| compound | symmetry | system | method | volume [Å³ per atom] | expt. |
|---|---|---|---|---|---|
| diplatinum silicide | No. 139 | +1% uniaxial deformation along [001] | r²SCAN | 15.5 | unstrained Pt2Si (I4/mmm): volume = 15.49 Å³/atom (diffraction) |
| NiZnAl | No. 131 | - | GGA-PBEsol | 14.6 | - |
| Ba2Ga4Te3Se5 | Pm | - | vdW-DF-cx | 30.9 | - |
| Na2CdSbH | No. 123 | - | GGA-PBEsol | 19.2 | - |
| LiAgZnBr4 | No. 82 | - | GGA-PBEsol | 27.3 | - |
| Nb2Te | No. 129 | - | r²SCAN+rVV10+SOC | 21.6 | - |
| gallium antimonide | - | (001)-plane biaxial strain: +2% | PET-OMat-S (machine-learned potential) | 30.7 | - |
| BaSrLuBiO6 | No. 216 | - | r²SCANh+SOC | 15.1 | - |
| Ba2ZrSnO6 | No. 148 | - | SevenNet-0 (machine-learned potential) | 15.0 | - |
| Nb2AgC | No. 166 | - | GGA-PBEsol | 14.8 | - |
| Cs2NaAlBr6 | No. 225 | - | PET-MAD-S 1.6 (machine-learned potential) | 32.3 | - |
| indium(III) nitride | No. 216 | - | PBE0 | 15.5 | InN (P63mc): volume = 15.39 Å³/atom (diffraction) |
| NiSn | No. 194 | - | BEEF-vdW | 17.9 | volume = 18.18 Å³/atom (diffraction) |
| KCaYF6 | No. 174 | - | HISS | 13.2 | - |
| Mo2Si3C5 | No. 160 | - | HSE | 11.2 | - |
| Pb2AsI | No. 166 | - | OFR2 | 32.1 | - |